SCAN gives InCuSe2 [#166] (remark: doubtful: it includes the strain energy of another functional's geometry) a ΔEf of -0.3 eV per atom. In experiments on InCuSe2 (I-42d), the formation enthalpy is -200 kJ/mol.
MS-B86bl gives NbSi5C6 [#156] a density of states within about 0.4 eV of the Fermi energy of 0.188 states/eV per atom.
LAK predicts that SrTaIr2Al [#119] (on the lattice of SrHfIr2Al) has a density of states within about 0.2 eV of the Fermi energy of 0.581 states/eV per atom.
PET-OMat-S+D3(BJ) (machine-learned potential) gives MgCdZn4S6 [#25] a compression modulus of 70 GPa.
GGA-PBEsol predicts that ordered Ir3Si0.5Ge0.5 [#121] has a ΔEf of -0.3 eV per atom.
PET-OMAD-S (machine-learned potential) gives MoTaNb2C2 [#156] a softest optical mode frequency at q = 0 (negative if unstable) of 47.21 cm-1.
GGA-PBEsol gives Hf2Ag [I4/mmm] (on the lattice of Ti2Ag) a basal-plane ρλ of 10.80 10⁻¹⁶ Ω m² and an out-of-plane (c-axis) ρλ product of 9.823 10⁻¹⁶ Ω m².
GGA-PBEsol predicts that ordered Na0.5Li0.5BeP [#164] (on the lattice of NaLiBe2As2) has a static dielectric constant ε0 of 16.
r²SCAN predicts that KLi2Bi [R-3m] has a ΔEf of -0.6 eV per atom.
WC predicts that AgAlO2 [P63/mmc] has an energy difference ΔE with respect to the R-3m phase of -0.04 meV atom⁻¹.
vdW-DF-C09 gives ZnSn3O4 [Pmm2] an atomic volume of 17 Å³ per atom.
optPBE-vdW gives La2SbSe [P4/mmm] a basal-plane ρλ of 22.91 10⁻¹⁶ Ω m² and an out-of-plane (c-axis) ρλ product of 21.89 10⁻¹⁶ Ω m².
r²SCAN gives YSc2In2N5 [#8] (+3% biaxial strain in the (001) plane) a static dielectric constant ε0 of 82.
r2SCAN+D3(BJ) gives SiNH6F [#160] a density of 1.248 g cm⁻³, a nearest-neighbor distance averaged over all atoms of 1.302 Å, a lattice constant a of 4.564 Å and a mean bond length between the Si site and its 3 nearest neighbours of 1.470 Å.
GGA-PBEsol gives Mg2Cd3ZnS6 [#115] an electron effective mass of 0.18 mₑ.
SevenNet-0 (machine-learned potential) predicts that Cu2AgAu [P2/m] has a ΔEf of 0.1 eV per atom.
OFR2 predicts that wolframite-type GaTaO4 [P2/c] (remark: doubtful) has a reciprocal of the direction-averaged inverse hole effective mass of 1.311 mₑ.
r2SCAN+SOC gives BaCuGe [#187] a ΔEf of -0.4 eV per atom.
SevenNet-l3i5 (machine-learned potential) gives Mg3NbSbO8 [#160] a polycrystalline shear modulus in the Voigt-Reuss-Hill approximation of 48.22 GPa, a polycrystalline Young's modulus (Hill) of 125.4 GPa, a highest Gamma-point phonon wavenumber of the calculated cell of 852.2 cm-1, a ΔE_mix vs. R-3m Mg3Sb2O8 and R-3m Mg3Nb2O8 of 14.78 meV atom⁻¹, a ν_VRH of 0.300 and a polycrystalline longitudinal sound velocity of 6.282 km/s.
GGA-PBEsol predicts that SnO2 [I-4] has a softest optical mode frequency at q = 0 (negative if unstable) of 32.14 cm-1.
r²SCAN predicts that YLuF2Cl4 [C2] (remark: doubtful) has a reciprocal of the direction-averaged inverse hole effective mass of 1.455 mₑ.
GGA-PBEsol predicts that B3PAsSb [#156] has an electron effective mass of 0.31 mₑ.
r²SCAN gives MgGa2Te4 [P-42m] (remark: without LO-TO splitting) a highest-frequency Γ mode without LO–TO splitting of 268 cm-1.
vdW-DF predicts that Zr2N [#58] has a ΔEf of -1.4 eV per atom.
GGA-PBEsol gives LiRhF4 [#65] (+1.2% uniaxial strain along [010]) an atomic volume of 11 Å³ per atom.
GGA-PBEsol gives CdIn2SnO6 [R3] (+3% uniaxial strain along [1-100], other dimensions held) (remark: without LO-TO splitting) a highest-frequency Γ mode without LO–TO splitting of 571 cm-1.
rMS-RPBEl predicts that ordered Sc3Al0.5Ga0.5N [#225] has a density of states within about 0.2 eV of the Fermi energy of 0.485 states/eV per atom.
HSE gives ordered Cd0.25Zn0.75O [#160] (-2.4% biaxial strain in the (11-20) plane) a calculated E_gap of 1.7 eV. In experiments on Cd0.25Zn0.75O (alloy, P63mc), the band gap is 2.46 eV (film, near-band-edge luminescence).
r²SCAN predicts that Cs2Na2CdP2 [#166] has a density of 3.183 g cm⁻³, a nearest-neighbor distance averaged over all atoms of 2.909 Å, a lattice constant a of 5.311 Å, a c of 31.14 Å and a mean bond length between the Na site and its 9 nearest neighbours of 3.490 Å.
GGA-PBEsol predicts that ordered SnTeSe0.5S0.5 [#6] has an intrinsic resistivity at 300 K of 118 micro-ohm cm.
vdW-DF-cx gives NiRh5 [#187] (remark: doubtful) a magnetic moment of 0.1 Bohr magnetons per atom.
r²SCAN gives CaC2N2SeS [#2] (remark: doubtful: it relaxed to a cell whose proportions differ from the given one's by over 8%) an atomic volume of 18 Å³ per atom.